First-principles data

| formula | symmetry | case | theory | result | expt. |
|---|---|---|---|---|---|
| In2O | Pn-3m | - | HSEsol | calculated VBM–CBM gap 0.00 eV | - |
| ordered In<sub>0.25</sub>Ga<sub>0.75</sub>Se | Cm, monoclinic | +1.6% (100) biaxial strain | r2SCAN+D3(BJ) | lattice parameter along the a axis 16.31 Å; b-axis length 3.876 Å; lattice parameter c 6.729 Å; calculated density 5.047 g cm⁻³; mean nearest-neighbor separation 2.487 Å; minimum distance from Ga to its nearest neighbors 2.454 Å | - |
| ordered Sn<sub>0.25</sub>Si<sub>0.75</sub>O<sub>2</sub> | C2, monoclinic | P = 6 GPa | PBEsol | maximum first-shell Si–neighbour separation r<sub>max</sub> 1.641 Å; relative change in volume ΔV/V<sub>0</sub> -23.33 % | - |
| Al<sub>4</sub>NP<sub>2</sub>As | R3m, rhombohedral | - | GFN1-xTB (tight binding) | mean atomic volume 19.3 Å³/atom | - |
| Ni | Fm-3m | - | LDA | magnetic moment 0.61 μB per atom | saturation moment per atom 0.606 μB (at absolute zero) |
| PdNiSi<sub>2</sub> | Pmn2<sub>1</sub>, orthorhombic | - | PET-OMat-S (machine-learned potential) | wavenumber of the lowest-lying optical phonon at the Brillouin zone centre (negative if imaginary) 101.0 cm-1 | - |
| Pd8PI | P-4 | - | PBE | enthalpy of formation -0.17 eV atom⁻¹ | - |
| V4FeS8 | F-43m | - | HSE06 | highest spin magnetic moment among all atomic sites 3.791 μB | - |
| PbInPtCu | F-43m, cubic | - | PET-OMat-S (machine-learned potential) | mean atomic volume 19.7 Å³/atom | - |
| Sn<sub>2</sub>TaTe<sub>6</sub> | P-3m1, trigonal | - | PBE+D3(BJ) | mean atomic volume 28.7 Å³/atom | - |
| SrPbZr2O6 | Amm2 | on the lattice of CaPbZr2O6 | PBEsol | mean nearest-neighbor separation 2.126 Å; average Sr-site bond length (8 nearest neighbors) 2.693 Å | - |
| GdCuPt6O8 | Pm-3 | - | PBE+U | mean atomic volume 12.5 Å³/atom | - |
| rock-salt InN | Fm-3m | - | PBE | bulk modulus B<sub>0</sub> 159 GPa | bulk modulus 170 GPa |
| ZrSi2-type HfGe<sub>2</sub> | - | - | PET-OMAD-S (machine-learned potential) | mean atomic volume 17.4 Å³/atom | volume 18.03 Å³/atom (diffraction) |
| tetragonal CsAuCl3 perovskite | I4/mmm | - | PBE | calculated lowest direct bandgap 0.878 eV | - |
| Pb2ZrSnO6 | R3m | - | PBE | calculated VBM–CBM gap 2.96 eV | - |